DFT (r2SCAN) predicts that Ni9H in P-3m1, trigonal (remark: the magnetic order is undecided) has a largest atomic moment of 0.83 μB, a magnetisation of 0.73 T, a size of the spin polarisation at Fermi level of 76 % and a lead of parallel spins over the best other order of 0.0 meV per magnetic atom.

r2SCAN+U gives NbCrF6 in I4/mmm, tetragonal a largest atomic moment of 3.11 μB and a magnetisation of 0.00 T.

DFT (r2SCAN) predicts that RuNa3O4 in P2/c, monoclinic has a largest atomic moment of 1.45 μB, a magnetisation of 0.00 T and a lead of parallel spins over the best other order of -64 meV per magnetic atom.

Experiment gives FeAsO4 (P21/c) an ordered moment of 4.01 μB (for Fe, 4.2 K, time-of-flight neutron powder diffraction). r2SCAN+U gives FeAsO4 in I41md, tetragonal a largest atomic moment of 3.95 μB, a magnetisation of 0.00 T and a lead of parallel spins over the best other order of -90.6 meV per magnetic atom.

r2SCAN+U gives Sr2MnSiO6 in P21/m a largest atomic moment of 2.56 μB, a magnetisation of 0.00 T and a lead of parallel spins over the best other order of -2 meV per magnetic atom.

r2SCAN+U predicts that NiCaF5 in C2/c, monoclinic has a largest atomic moment of 0.90 μB, a magnetisation of 0.00 T and a lead of parallel spins over the best other order of -37 meV per magnetic atom.

DFT-PBE predicts that Os2GdSi2 in I4/mmm, tetragonal has a largest atomic moment of 6.98 μB, a magnetisation of 0.97 T, a size of the spin polarisation at Fermi level of 13 % and a lead of parallel spins over the best other order of 0.0 meV per magnetic atom.

DFT (r2SCAN) predicts that YCo2In in Pmma has a largest atomic moment of 1.92 μB, a magnetisation of 0.00 T, a size of the spin polarisation at Fermi level of 0.0 % and a lead of parallel spins over the best other order of -2 meV per magnetic atom.

When Co2TlSe2 (I4/mmm) is measured, the ordered moment is 0.46 μB (for Co, incommensurate helical structure, moments in ab-plane, neutron diffraction). DFT-PBEsol gives Co2TlSe2 in I4/mmm, tetragonal (remark: the magnetic order is undecided) a largest atomic moment of 0.61 μB, a magnetisation of 0.00 T, a size of the spin polarisation at Fermi level of 0.0 % and a lead of parallel spins over the best other order of 0.0 meV per magnetic atom.

r2SCAN+U gives Pa2MnO6 in Immm, orthorhombic a largest atomic moment of 4.43 μB, a magnetisation of 0.00 T and a lead of parallel spins over the best other order of -3 meV per magnetic atom.

r2SCAN+U gives MnFeOF3 in P-421m a largest atomic moment of 4.23 μB, a magnetisation of 0.00 T and a lead of parallel spins over the best other order of -119.1 meV per magnetic atom.

As measured, FeCuO2 (delafossite, rhombohedral, R-3m) has a saturation moment per atom of 1.25 μB (powder, in a saturating field, 8 K, pulsed-field magnetization). As measured, FeCuO2 (R-3m) has an ordered moment of 4.4 μB (for Fe, by neutron diffraction). DFT (r2SCAN) gives FeCuO2 in P41212, tetragonal a largest atomic moment of 3.52 μB, a magnetisation of 0.00 T and a lead of parallel spins over the best other order of -296 meV per magnetic atom.